1. ordered Mg0.25Zn0.75F2 (space group #71): r2SCAN calculated Eg (direct) 4.948 eV
2. As2O7Sn2 (space group #227): B3LYP calculated Eg (direct) 4.003 eV
3. InO6ScZn3 (space group #160): TPSS calculated Eg (direct) 1.159 eV
4. BaHfN2 (space group #160), (0001)-plane biaxial strain: -1.2%: HSE06@PBE calculated Eg (direct) 3.313 eV; vs expt.: unstrained BaHfN2 (P4/nmm): smallest direct gap 2.18 eV (298 K, diffuse reflectance)